Compound & Symmetry & Theory & Result & experiment \\
\hline
trigonal NaLiSO4 & - & r2SCAN, of the electrons alone, at long wavelengths & refractive index 1.499; birefringence 0.006 & refractive index = 1.495 (powder, at 589 nm, along c, grain immersion in white light) \\
KZn(SO4)Cl & P4/n & DFT-r2SCAN & highest zone-centre line's slope with pressure 3.05 cm⁻¹ per GPa; highest zone-centre line's Grüneisen parameter 0.07; highest Raman-active line's slope with pressure 7.05 cm⁻¹ per GPa; least Grüneisen parameter of a zone-centre line above 50 cm⁻¹ -0.39; bulk modulus under hydrostatic pressure 26 GPa; highest vibration at Γ, without the longitudinal shift 1177 cm⁻¹ & - \\
BaTlSn4 & No. 191 & DFT-PBEsol & phonon-limited resistivity at 300 K 26.4 μΩ cm & - \\
TcIrPt & No. 63 & DFT-r2SCAN & reflectance at 58.4 nm by TDDFT 32.8 %; reflectance at 30.4 nm by TDDFT 1.44 %; depth of absorption at 58.4 nm by TDDFT 3.6 nm; depth of absorption at 30.4 nm by TDDFT 12.8 nm & - \\